GaTe, Sb atom occupying a Te lattice site in a sheet, 1 of 18 replaced; PBE; calculated max. energy gap near E_F 1.239 eV; calculated electronic gap between occupied and empty levels 0.000 eV
Ba2ZrSnO6 (P4/mmm), neutral O vacancy (next to 2 Sn), 30-atom cell; PBE0@PBE; calculated max. energy gap near E_F 2.109 eV; calculated electronic gap between occupied and empty levels 2.109 eV; vs experiment: undoped BaZr0.5Sn0.5O3 (alloy, Pm-3m): band gap = 4.2 eV (UV-vis diffuse reflectance at room temperature)
Sc3InGa2N6 (Cm); PBEsol; calculated max. energy gap near E_F 1.371 eV; calculated electronic gap between occupied and empty levels 1.371 eV
Ga2AlP2As (P3m1), Sn atom occupying a P lattice site (next to 1 Al and 3 Ga), doped with 12.5% tin; PBE+D3(BJ); calculated max. energy gap near E_F 0.531 eV; calculated electronic gap between occupied and empty levels 0.000 eV
ordered Sc0.6In0.4N (C2/m); PBE; calculated max. energy gap near E_F 1.407 eV; calculated electronic gap between occupied and empty levels 1.407 eV
Al3B5N8 (Cm); HSE03; calculated max. energy gap near E_F 4.169 eV; calculated electronic gap between occupied and empty levels 4.169 eV
antifluorite K2O, Cl atom occupying an O lattice site, 1 of 8 replaced; PBEsol; calculated max. energy gap near E_F 1.392 eV; calculated electronic gap between occupied and empty levels 0.000 eV
Li4SiO4 (P-1), neutral O vacancy (site 3 of 4), 54-atom cell; PBEsol; calculated max. energy gap near E_F 2.965 eV; calculated electronic gap between occupied and empty levels 2.965 eV
ordered CdS0.5Se0.5 (P3m1), neutral S on the Se site (site 2 of 2), 32-atom supercell; HSE06@PBE; calculated max. energy gap near E_F 1.590 eV; calculated electronic gap between occupied and empty levels 1.590 eV
MgCdZn4O6 (P1), neutral F at an interstitial site, 24-atom supercell; RPBE (remark: doubtful: the moment doesn't fit the electron count, so bands are partly filled on this k-mesh); calculated max. energy gap near E_F 1.233 eV; calculated electronic gap between occupied and empty levels 0.000 eV
SnHfO4 (Cmmm); HSE06@PBE; calculated max. energy gap near E_F 4.197 eV; calculated electronic gap between occupied and empty levels 4.197 eV
hexagonal ZnS, Au atom occupying a Zn lattice site, doped with 12.5% gold; revPBE; calculated max. energy gap near E_F 1.956 eV; calculated electronic gap between occupied and empty levels 0.000 eV; vs experiment: undoped ZnS (2H, P63mc): band gap = 3.91 eV (2 K, gap at Gamma)